[HISS+SOC] Lu2O5Zr (#63): calculated band gap = 6.51 eV
[SOGGA11] CaLaSe2 (#123), K dopant on a La site, doped with 6.25% potassium: near-Fermi-level density of states (DOS, window half-width ≈ 0.4 eV) = 0.346 states/eV per atom
[r2SCAN] Fe2CoPd3 (P4/mmm), (110) surface, 5.6 Å film: vacuum work function = 4.57 eV
[r²SCAN+rVV10] IO6RhSr (#149), neutral Cu interstitial defect, 27 atoms per supercell: calculated width of the largest electronic gap close to EF = 0.974 eV, calculated electronic gap between occupied and empty levels = 0.000 eV
[MS-PBEl] STeTi (#166), two-dimensional structure, number of layers: 2: calculated band gap = 0.00 eV
[PET-OMat-S (machine-learned potential)] IrMoRhW (#47), neutral vacancy on the Ir sublattice, 32-atom supercell, referenced to the pure elements: E_f = 3.69 eV
[HSE06] GeHfTa(101) surface (#129), 10.2 Å slab (remark: doubtful: it includes the strain energy of another functional's geometry): surface energy per unit area = 2.94 J/m²
[r2SCAN] CaGeTe2 (#166), As dopant on a Te site, 1/14 substitution: calculated width of the largest electronic gap close to EF = 1.798 eV, calculated electronic gap between occupied and empty levels = 0.000 eV
[r²SCAN+D3(BJ)] Ta2O5 (Pmmn): calculated width of the largest electronic gap close to EF = 2.857 eV, calculated electronic gap between occupied and empty levels = 2.857 eV [observed: Ta2O5 (Amm2): band gap 4.0 eV (powder, diffuse reflectance)]
[PBEsol] IrScTi, film with its surfaces parallel to the (001) planes, film thickness ~8 Å, plane indexed on the ordered lattice, Zr replacing the outermost Sc atoms: near-Fermi-level density of states (DOS, window half-width ≈ 0.2 eV) = 1.082 states/eV per atom
[PBEsol] Au3GeSb(010) surface (#2), 6.2 Å slab: surface energy per unit area = 0.49 J/m²
[PBEsol] Sc3Si2 (#127), Ni dopant on a Si site, 1/12 substitution: substitution energy = 1.04 eV
[PBEsol] BaCu2Te2 (Pnma): mean atomic volume = 24.8 Å3/atom
[r2SCAN] AgMgSn (#139), neutral B interstitial defect, 30-atom supercell, referenced to the pure elements: E_f = 2.36 eV
[SOGGA11] Pt3S2Se8Ta2 (#2), Sb dopant on a Ta site, 1/4 substitution: near-Fermi-level density of states (DOS, window half-width ≈ 0.4 eV) = 0.222 states/eV per atom
[r2SCAN] InLa4Te3(100) surface (#139), 16.0 Å slab: near-Fermi-level density of states (DOS, window half-width ≈ 0.2 eV) = 0.426 states/eV per atom
[MS-B86bl] NbW2(10-10) surface (#164), 7.8 Å slab (remark: doubtful: it includes the strain energy of another functional's geometry): surface energy per unit area = 3.40 J/m²
[HSE06] TaTi2O6 (P42/mnm), (001) surface, 13.4 Å film: calculated band gap = 0.00 eV
[r2SCAN] Ni3Pt(010) surface (#12), 5.2 Å slab (remark: doubtful: it includes the strain energy of another functional's geometry): surface energy per unit area = 2.33 J/m²
[MACE-MPA-0 (machine-learned potential)] CoNiV4Se8 (P-1): mean atomic volume = 17.5 Å3/atom
[optB88-vdW] CrMnSi2Y (#119): near-Fermi-level density of states (DOS, window half-width ≈ 0.4 eV) = 0.805 states/eV per atom, spin polarization ratio near the Fermi energy = -2.54 %, maximum spin magnetic moment on a single atom = 2.733 Bohr magnetons
[r2SCAN] Al4La2Pt3Sn (#115), neutral Al-on-Pt antisite defect (4-fold site), 30-atom supercell, referenced to the pure elements: E_f = 1.34 eV
[HSE06] AuOP2Y2 (#12): near-Fermi-level density of states (DOS, window half-width ≈ 0.4 eV) = 0.047 states/eV per atom
[vdW-DF3-opt2] Ba2H2Te(101) surface (#139), 12.4 Å slab: EA = 1.39 eV